- MgAl2GeN4 (Pmn21): an optimally tuned hybrid with spin-orbit coupling calculated band gap 5.54 eV
- monazite-type LaAsO4 (P21/c): HSE06 hybrid DFT calculated band gap 6.35 eV
- ordered ZnTe0.2Se0.8 (I-4m2): DD-RSH-CAM with spin-orbit coupling calculated band gap 2.37 eV
- NiTi4V7O28 (R3): HSE06 hybrid DFT calculated band gap 2.34 eV
- Bi3AsTe6 (R3m): HSE06 with spin-orbit coupling calculated band gap 0.07 eV
- mullite-type Bi2Ga4O9: HSE06 hybrid DFT calculated band gap 4.20 eV; vs experimental value: band gap = 2.75 eV (powder)
- CaGeN2 (I-42d): HSE06+D3 calculated band gap 4.26 eV
- CdSiAsP (I212121): HSE06 hybrid DFT calculated band gap 1.85 eV
- Ca3GeN3 (R-3), start: r²SCAN: GW (G0W0 from r2SCAN) calculated band gap 1.49 eV
- AgCuAl2Se4 (I-4): HSE06 hybrid DFT calculated band gap 2.24 eV
- Ca23ZnZr4O32 (Amm2): r2SCAN0 calculated band gap 6.84 eV
- Be2GeSiP4 (I-4): G0W0 with spin-orbit coupling calculated band gap 1.78 eV
- GeSiSe3 (P21/c): HSE06 hybrid DFT calculated band gap 2.50 eV
- SrPbO3 (Imma): HSE06 hybrid DFT calculated band gap 1.12 eV; vs experimental value: SrPbO3 (Pnma): band gap = 1.76 eV (optical)
- AgMg2InTe4 (I-42m): DD-RSH-CAM with spin-orbit coupling calculated band gap 2.27 eV
- NiAl7W12O48 (P1): PBE0 calculated band gap 2.87 eV